Computed values

Calculations on TiWInC in P-6m2 with GGA-PBEsol yield a bulk elastic modulus of 176 GPa.
With GGA-PBEsol, we obtain for Ba4HfGe3O12 in P4/mmm a bulk elastic modulus of 168 GPa.
Calculations on TaNbP2 in Pmm2 with PET-OMat-S (machine-learned potential) yield a bulk elastic modulus of 196 GPa.
With PET-MAD-S 1.6 (machine-learned potential), we obtain for MgGa2GeN4 in Pmm2 a bulk elastic modulus of 163 GPa.
With GGA-PBEsol, we obtain for Be4SO7 in F-43m a bulk elastic modulus of 204 GPa.
Calculations on PbGe7 in P3m1 with PET-MAD-S 1.6 (machine-learned potential) yield a bulk elastic modulus of 54 GPa.
With rVV10, we obtain for ZrPt2S5Se in P3m1 a bulk elastic modulus of 48 GPa.
With GGA-PBEsol, we obtain for Na2LuScSeS3 in Pm a bulk elastic modulus of 51 GPa.
Calculations on AgSbSe in C2/m with PET-OMat-S (machine-learned potential) yield a bulk elastic modulus of 29 GPa.
With SG4, we obtain for NiB4 in R-3m a bulk elastic modulus of 265 GPa.
With SevenNet-0 (machine-learned potential), we obtain for HgCd3SSe3 in Cm a bulk elastic modulus of 45 GPa.
Calculations on Ti6Ga2C in Fm-3m with GGA-PBEsol yield a bulk elastic modulus of 140 GPa.
Calculations on RuZn2 in P4/mmm with GGA-PBEsol yield a bulk elastic modulus of 126 GPa.
With HSE, we obtain for CsNaMg2Sb2 in P-3m1 a bulk elastic modulus of 24 GPa.
With PET-OMat-S (machine-learned potential), we obtain for NiIn2 in I4/mcm a bulk elastic modulus of 57 GPa.
With GGA-PBEsol, we obtain for BaTiN2 in I-42d a bulk elastic modulus of 102 GPa.
Calculations on WNi2 in Immm with GGA-PBEsol yield a bulk elastic modulus of 278 GPa.
With GGA-PBEsol, we obtain for A15 Nb3Au a bulk elastic modulus of 202 GPa.
Calculations on Ba2AgAsO6 in I4/m with GGA-PBEsol yield a bulk elastic modulus of 113 GPa.
In the lab, WB (I41/amd) shows a bulk modulus of 381 GPa (powder, radial X-ray diffraction in a diamond anvil cell to 36 GPa). Calculations on beta-tungsten monoboride with PET-OMAD-S (machine-learned potential) yield a bulk elastic modulus of 313 GPa.
Calculations on CsSrIrH6 in F-43m with PET-OMat-S+D3(BJ) (machine-learned potential) yield a bulk elastic modulus of 32 GPa.
With GGA-PBEsol, we obtain for Hf3Ta5V4 in I4mm a bulk elastic modulus of 163 GPa.
With GGA-PBEsol, we obtain for Gd2Co2Si3Ge3 in C2 a bulk elastic modulus of 120 GPa.
With GGA-PBEsol, we obtain for Cd2Sn2AsP3 in C2 a bulk elastic modulus of 62 GPa.